Simulation summary

At the r2SCAN level, Li3NbS4 (Pm-3m) shows a maximum magnetic moment on an individual atom of 0.27 Bohr magnetons, a μ_0M_s of 0.04 T and an absolute value of the spin polarization at EF of 53 %. In the lab, LaCrO3 (Pnma) shows an ordered moment of 2.49 μB (powder, for Cr, neutron diffraction). At the r2SCAN+U level, rhombohedral LaCrO3 shows a maximum magnetic moment on an individual atom of 2.36 Bohr magnetons, a μ_0M_s of 0.00 T and an energy gain of the FM state over the most stable alternative spin configuration of -68 meV per magnetic atom. At the r2SCAN level, LaH2 (P-62m) shows a maximum magnetic moment on an individual atom of 0.12 Bohr magnetons, a μ_0M_s of 0.13 T and an absolute value of the spin polarization at EF of 19 %. According to r2SCAN+rVV10, Zr2PCl2 (P6_3/mmc) has a maximum magnetic moment on an individual atom of 0.15 Bohr magnetons, a μ_0M_s of 0.07 T, an absolute value of the spin polarization at EF of 33 % and an energy gain of the FM state over the most stable alternative spin configuration of 9 meV per magnetic atom. At the r2SCAN level, SmTc2Ge2 (I4/mmm) (remark: 4f moments left out) shows a maximum magnetic moment on an individual atom of 1.08 Bohr magnetons, a μ_0M_s of 0.32 T, an absolute value of the spin polarization at EF of 4 % and an energy gain of the FM state over the most stable alternative spin configuration of 8.6 meV per magnetic atom. According to r2SCAN, Ti6RuAs (Pm-3) (remark: the magnetic order is undecided) has a maximum magnetic moment on an individual atom of 0.10 Bohr magnetons, a μ_0M_s of 0.08 T, an absolute value of the spin polarization at EF of 13 % and an energy gain of the FM state over the most stable alternative spin configuration of 0.0 meV per magnetic atom. According to r2SCAN+U, LuTiO3 perovskite has a maximum magnetic moment on an individual atom of 0.68 Bohr magnetons, a μ_0M_s of 0.21 T and an energy gain of the FM state over the most stable alternative spin configuration of 4 meV per magnetic atom. At the r2SCAN level, CeThRu4B4 (F222) shows a maximum magnetic moment on an individual atom of 0.69 Bohr magnetons, a μ_0M_s of 0.05 T and an absolute value of the spin polarization at EF of 51 %. At the r2SCAN level, MnCuAl2 (P4/mmm) shows a maximum magnetic moment on an individual atom of 3.05 Bohr magnetons, a μ_0M_s of 0.00 T, an absolute value of the spin polarization at EF of 0.0 % and an energy gain of the FM state over the most stable alternative spin configuration of -22 meV per magnetic atom. At the r2SCAN+rVV10 level, Ba3N4 (Immm) shows a maximum magnetic moment on an individual atom of 0.10 Bohr magnetons, a μ_0M_s of 0.01 T, an absolute value of the spin polarization at EF of 21 % and an energy gain of the FM state over the most stable alternative spin configuration of 24 meV per magnetic atom. At the r2SCAN level, Ni7Ga5 (Immm) (remark: the magnetic order is undecided) shows a maximum magnetic moment on an individual atom of 0.10 Bohr magnetons, a μ_0M_s of 0.05 T, an absolute value of the spin polarization at EF of 1 % and an energy gain of the FM state over the most stable alternative spin configuration of 1 meV per magnetic atom. According to r2SCAN+U, Li3CrF6 (R3) (remark: the magnetic order is undecided) has a maximum magnetic moment on an individual atom of 2.41 Bohr magnetons, a μ_0M_s of 0.36 T and an energy gain of the FM state over the most stable alternative spin configuration of 0.0 meV per magnetic atom. Measurements on MnCoRuGe (alloy, Fm-3m) find a saturation moment per atom of 1.025 μB (5 K, VSM magnetisation isotherm up to 40 kOe). At the r2SCAN level, MnCoRuGe (F-43m) (remark: the magnetic order is undecided) shows a maximum magnetic moment on an individual atom of 3.45 Bohr magnetons, a μ_0M_s of 0.00 T, an absolute value of the spin polarization at EF of 0.0 % and an energy gain of the FM state over the most stable alternative spin configuration of -2 meV per magnetic atom. According to r2SCAN, LiSr2RhH6 (Fm-3m) has a maximum magnetic moment on an individual atom of 0.51 Bohr magnetons, a μ_0M_s of 0.00 T, an absolute value of the spin polarization at EF of 0.0 % and an energy gain of the FM state over the most stable alternative spin configuration of -30.5 meV per magnetic atom. Experimentally, TlFeSe2 (C2/m) has an ordered moment of 2.1 μB (for Fe, moment perpendicular to chain). At the r2SCAN+rVV10 level, TlFeSe2 (Fdd2) shows a maximum magnetic moment on an individual atom of 3.40 Bohr magnetons, a μ_0M_s of 0.00 T and an energy gain of the FM state over the most stable alternative spin configuration of -456 meV per magnetic atom. At the r2SCAN level, VIr2B2 (Cc) (remark: the magnetic order is undecided) shows a maximum magnetic moment on an individual atom of 0.39 Bohr magnetons, a μ_0M_s of 0.00 T, an absolute value of the spin polarization at EF of 0.0 % and an energy gain of the FM state over the most stable alternative spin configuration of -2 meV per magnetic atom.